Computed values

Within DFT-r2SCAN, LaB2O4Cl in C2 (gap: HSE06, wavelength: 589, thickness: 500) is found to have a computed Kane parameter Ep for the transition across the lowest direct bandgap of 0.00 eV.
Within DFT-PBE, Pd3Sc4Li3 in P4/mmm is found to have a ρ_calc of 4.51 g/cm^3, an energy above the lowest-energy combination of other phases of 59 meV/atom, a cohesive energy of 3.74 eV/atom and an electronic DOS g(EF) of 0.79 per eV per atom.
Mg2PN3 in Cc was studied in DFT-r2SCAN, where its volume per atom equals 10.9 Å³ per atom. When Mg2PN3 (Cmc21) is measured, the volume is 10.87 Å³/atom (diffraction).
Cu3LiSe3 in R-3m was studied in DFT-r2SCAN, where its formation energy equals -0.44 eV/atom.
YPtIn in P-62m (compare: mixture) was studied in RPBE, where its Eg (RPBE) equals 0.00 eV. In experiments on YPtIn (P-62m), the band gap is 0 eV (a metal, no gap).
Tl2Hf(BO3)2 in R-3m was studied in DFT-HSE06, where its magnetic moment per atom equals 0.00 Bohr magnetons per atom.
Within DFT-r2SCAN, CrGa4 in Im-3m is found to have a magnetic moment per atom of 0.00 Bohr magnetons per atom.
TiUPaO6 in Pc was studied in DFT-r2SCAN, where its magnetic moment per atom equals 0.33 Bohr magnetons per atom.
Within r2SCAN+U, FeNaKO3 in Cmcm is found to have a maximum on-site magnetic moment of 3.13 μ_B, a net magnetization of 0.00 T and an energy advantage of parallel spin alignment over the best alternative arrangement of -102 meV per magnetic atom.
LuGdS3 in Pnma was studied in DFT-r2SCAN, where its ρ_calc equals 6.18 g/cm^3, its energy above the lowest-energy combination of other phases equals 16 meV/atom and its cohesive energy equals 5.77 eV/atom.
Within DFT-r2SCAN, NiCoAs in P4/nmm (treated as non-magnetic) is found to have a modulus of rigidity (G) of 71.6 GPa and a Young's modulus of 192 GPa.
Within DFT-r2SCAN, FeMnLaGe2 in Cmme is found to have a volume per atom of 19.0 Å³ per atom.
Co2LaKO5 in P4/mmm was studied in r2SCAN+U+rVV10, where its ρ_calc equals 5.38 g/cm^3.
Within DFT-HSE06, CaIn2Se4 in R-3m is found to have a computed band gap Eg of 0.88 eV.
Within r2SCAN+U+rVV10, Fe3O2Br5 in Cm is found to have a volume per atom of 27.7 Å³ per atom.
RuNi3Li2O8 in C2/m was studied in r2SCAN+U (remark: the magnetic order is undecided), where its maximum on-site magnetic moment equals 1.45 μ_B, its net magnetization equals 0.17 T, its absolute spin polarisation at the Fermi level equals 11 % and its energy advantage of parallel spin alignment over the best alternative arrangement equals -15.3 meV per magnetic atom.